{"formula": "delta-MoN", "sg": "P63mc", "xc": "DFT (r2SCAN)", "density of states within about 0.4 eV of the Fermi level [states/eV per atom]": 0.373}
{"formula": "CuSrSb", "sg": "P63/mmc", "xc": "WC", "density of states within about 0.4 eV of the Fermi level [states/eV per atom]": 0.116}
{"formula": "Al2CuMg", "sg": "Cmcm", "xc": "DFT (LDA)", "density of states within about 0.4 eV of the Fermi level [states/eV per atom]": 0.270}
{"formula": "NiTiSi4", "sg": "R-3m", "case": "neutral Si vacancy (7-fold site), calculated in a cell of 24 atoms", "xc": "DFT (PBEsol)", "density of states within about 0.4 eV of the Fermi level [states/eV per atom]": 0.435}
{"formula": "epsilon-triiron nitride", "observed": "ordered moment 2.2 μB (powder, for Fe, 4.2 K, time-of-flight neutron diffraction)", "xc": "revPBE", "density of states within about 0.4 eV of the Fermi level [states/eV per atom]": 0.867, "spin polarisation near the Fermi level [%]": -42.72, "largest spin moment on one atom [μB]": 2.042}
{"formula": "niobium", "case": "neutral C interstitial defect, calculated in a cell of 32 atoms", "xc": "DFT (PBEsol)", "density of states within about 0.4 eV of the Fermi level [states/eV per atom]": 1.134}
{"formula": "ZrHfBe10", "sg": "P6/mmm", "case": "neutral antisite Hf on the Be sublattice (site 2 of 3), calculated in a cell of 36 atoms", "xc": "DFT (PBE)", "density of states within about 0.4 eV of the Fermi level [states/eV per atom]": 0.275}
{"formula": "LaIrSi3", "sg": "I4mm", "case": "Ge substituting for Si (5-fold site), 1 in 15", "xc": "DFT (PBEsol)", "density of states within about 0.4 eV of the Fermi level [states/eV per atom]": 0.316}